[DFT-PBEsol] TiYAl2O6 in R32: density of states within about 0.2 eV of the Fermi level = 0.282 states/eV per atom, spin polarisation near the Fermi level = 100 %, largest spin moment on one atom = 0.917 μB
[DFT-PBEsol] BeSnSe2 in No. 166: lowest optical phonon at the zone centre (negative if imaginary) = -103.0 cm⁻¹
[DFT (LDA)] Sn2Si3 in No. 44, (100) biaxial strain, ε = +1%: density of states within about 0.2 eV of the Fermi level = 0.058 states/eV per atom, energy relative to the unstrained cell = 2.472 meV/atom, mean in-plane stress, positive in tension = 1.403 GPa
[DFT-PBEsol] KCsGe2Br6 in No. 6: mean electron effective mass = 0.53 electron masses
[DFT-PBEsol] rock-salt ZnTe in No. 225: bulk modulus = 64 GPa [expt.: ZnTe (zinc blende (ZnTe-I), F-43m): bulk modulus 50.6 GPa (powder, high-pressure XRD)]
[DFT-r2SCAN] Zn4CdS3Se2 in No. 160: mean electron effective mass = 0.16 electron masses
[DFT-PBE] HfS2, 2D sheet: computed smallest direct gap = 2.088 eV
[PET-OMat-S (machine-learned potential)] WC-type MoN, (0001) biaxial strain, ε = +1.5%: energy relative to the unstrained cell = 6.781 meV/atom, mean in-plane stress, positive in tension = 7.084 GPa
[DFT-PBEsol] tetragonal TiPbO3, (001)-plane biaxial strain: +1.6%, cell clamped out of plane (remark: without LO-TO splitting): highest zone-center phonon frequency = 662 cm⁻¹ [expt.: unstrained TiPbO3 (tetragonal, P4mm): highest zone-centre phonon 794 cm⁻¹ (single crystal, A1(LO3) mode, Raman)]
[DFT-r2SCAN] BiTlS2 in No. 166, (0001) biaxial strain, ε = +1.5% (remark: without LO-TO splitting): highest zone-center phonon frequency = 236 cm⁻¹
[DFT-r2SCAN] AlB2-type ZrB2: formation energy = -1.07 eV per atom [expt.: formation enthalpy -78 kcal/mol (C32, 298 K)]
[SevenNet-0+D3(BJ) (machine-learned potential)] ZrSrO2I2 in No. 99 (remark: without LO-TO splitting): highest zone-center phonon frequency = 470 cm⁻¹